Calculated properties

At the r²SCAN+rVV10 level, rhombohedral S2 Sc3 (R-3m) shows a middle principal plasma frequency normalised by the highest of 0.93, a solar-weighted absorptance of a planar surface of 45 %, a light transmittance τv of a layer of thickness 10 nm under daylight illumination of 48 %, a −ε′/ε″ (633 nm) of 0.59, a reflectance at 633 nm of 59 % and a polarization contrast in reflectance at 633 nm of 5 points.
At the AMSET without the carriers' screening of phonons (r²SCAN's bands fitted to HSE06's, with spin-orbit coupling) level, trigonal Ca1 Ir2 P2 (P3221) shows a polar optical phonon (POP) fraction of intrinsic electron scattering at 600 K of 81 %, an AMSET n-type PF_best/PF_worst at 600 K and the optimal doping for the best axis of 2.1, a maximum n-type power factor along the best axis at 600 K (AMSET) of 114.9 μW/(cm K²), an electron conductivity σn at 600 K (10¹⁹ electrons/cm³, AMSET) of 45 S/cm and an electron mobility at n = 10¹⁹ cm⁻³ and 600 K (AMSET) of 27 cm²/Vs.
According to r²SCAN, the (10-11) facet of rhombohedral F7 Na1 Y2 (R-3m) has a surface energy per unit area of 0.51 J/m^2.
According to r²SCAN+rVV10, monoclinic Mg1 O4 Te1 (P21/c) (temperature: 300) has a highest principal lattice thermal conductivity (LTC) at room temperature from an r2SCAN phonon BTE calculation of 26.70 W/(m K), a lattice contribution to the thermal conductivity at room temperature (directional average, single isotope per element, r2SCAN + BTE) of 20.55 W/(m K), a r2SCAN BTE 4ph share of heat-carrying phonon scattering at room temperature of 3.3 %, a Λ50 at room temperature (phonon BTE, r2SCAN) of 55.8 nm, a lattice contribution to the thermal conductivity along a at room temperature (Boltzmann transport, r2SCAN functional) of 20.77 W/(m K) and a b-axis lattice thermal conductivity at room temperature from the Boltzmann transport equation with r2SCAN of 18.80 W/(m K).
According to r²SCAN, Zr5Cu6 (Cmmm) has a shear elastic modulus of 31 GPa and a modulus of elasticity in tension of 85 GPa.
According to r²SCAN, without spin-orbit coupling, over all directions, tetragonal Ca1 S4 Tb2 (I-42d) has a conduction-band effective mass of 0.65 m_0.
According to r²SCAN+rVV10, Cd3SeS2 (Cmc21) has a bulk modulus K of 60 GPa.
At the Boltzmann equation in r²SCAN+U level, monoclinic Fe1 O6 V2 (C2/c) (remark: without scattering by spins) shows a lattice thermal conductivity anisotropy κ_max/κ_min at room temperature (r2SCAN+U, BTE) of 1.63, a κ_lat along the lowest-conductivity axis (T = 300 K, BTE, r²SCAN+U) of 1.95 W/(m K) and an average lattice thermal conductivity at room temperature from the Boltzmann transport equation with r2SCAN+U of 2.37 W/(m K).
According to r²SCAN+rVV10, BaGa2GeS6 (P1) has a cell volume per atom of 23.1 A^3/atom.
According to r²SCAN+rVV10, CuZn2GaTe4 (I-42m) has a formation energy of -0.42 eV per atom.
At the r²SCAN+rVV10 level, rhombohedral Cd1 In1 Sb1 Te1 (R3m) shows a lattice contribution to the thermal conductivity along a at room temperature (Boltzmann transport, r2SCAN functional) of 5.54 W/(m K), a b-axis lattice thermal conductivity at room temperature from the Boltzmann transport equation with r2SCAN of 5.54 W/(m K), a lattice thermal conductivity along the c axis at room temperature (BTE, r2SCAN) of 5.23 W/(m K), a Λ50 at room temperature (phonon BTE, r2SCAN) of 107.5 nm, a lattice contribution to the thermal conductivity at room temperature (directional average, single isotope per element, r2SCAN + BTE) of 5.50 W/(m K) and a r2SCAN BTE 4ph share of heat-carrying phonon scattering at room temperature of 24.8 %.
At the r²SCAN level, monoclinic Pt1 Te5 (P2/m) shows a cell volume per atom of 30.1 A^3/atom.
According to r²SCANh, monoclinic Al3 N4 Y1 (Cm) has a formation energy of -1.45 eV per atom.
At the AMSET without the carriers' screening of phonons (r²SCAN's bands fitted to HSE06's, with spin-orbit coupling) level, monoclinic Ca3 Ga2 P4 (C2/c) shows an AMSET hole drift mobility at T = 600 K of 31 cm²/Vs, a p-type PF_max (AMSET, 600 K) of 4.0 μW/(cm K²), an AMSET-predicted Seebeck coefficient α at nh = 10¹⁹ cm⁻³ and T = 600 K of 261 uV/K, a p-type zT_max at 600 K for an assumed κ_lat of 0.20, an AMSET-calculated p-type mobility at 600 K along the axis with the second-highest mobility of 22 cm²/Vs and a polar optical phonon scattering rate of holes in the pure crystal at 600 K of 137.7 per ps.
According to r²SCAN, the (010) facet of triclinic Ba2 O18 Ru7 (P-1) has a surface energy per unit area of 1.03 J/m^2.
According to r²SCAN+D4, rhombohedral Ga1 S1 (R3m) has a lattice contribution to the thermal conductivity along a at room temperature (Boltzmann transport, r2SCAN functional) of 40.68 W/(m K), a b-axis lattice thermal conductivity at room temperature from the Boltzmann transport equation with r2SCAN of 40.68 W/(m K), a lattice thermal conductivity along the c axis at room temperature (BTE, r2SCAN) of 2.47 W/(m K), a r2SCAN BTE 4ph share of heat-carrying phonon scattering at room temperature of 10.7 %, a Λ50 at room temperature (phonon BTE, r2SCAN) of 126.4 nm and a lattice contribution to the thermal conductivity at room temperature (directional average, single isotope per element, r2SCAN + BTE) of 30.11 W/(m K). In the lab, Ga1 S1 (P63/mmc) shows a thermal conductivity of 10 W/(m K) (single crystal, in the basal plane, 295 K, steady-state heat flow).
At the r²SCAN level, rhombohedral Co8 Fe4 Ga3 Ge1 (R-3m) shows a bulk modulus K of 207 GPa.
At the r²SCAN level, PbSb2O6-type SrSb2O6 (P-31m) shows a cell volume per atom of 14.5 A^3/atom. In experiments on it, the volume is 14.35 Å³/atom (294 K, diffraction).
According to r²SCAN, orthorhombic Cd1 O4 Te1 (Pbcn) has a mass per unit volume of 6.40 g cm⁻³, an energy relative to competing phases of -44 meV per atom and a crystal binding energy relative to isolated atoms of 3.64 eV per atom.
At the r²SCAN level, tetragonal Ca4 Mn1 O5 (I4/m) shows a formation energy of -2.93 eV per atom.
According to HSE06, orthorhombic Ca3 N3 V1 (Cmcm) has a calculated bandgap energy of 1.88 eV.
According to r²SCAN, triclinic O4 Rb4 Ti1 (P-1) has a formation energy of -2.21 eV per atom.
At the BSE on r²SCAN level, tetragonal Li6 N4 W1 (P42/nmc) shows a N K-edge linear dichroism of 1.95 Mb and a BSE core-exciton binding energy of the first N K-edge peak of 1.6 eV.
According to r²SCAN, monoclinic Na1 Nb3 O8 (P21/c) has a bulk modulus K of 107 GPa.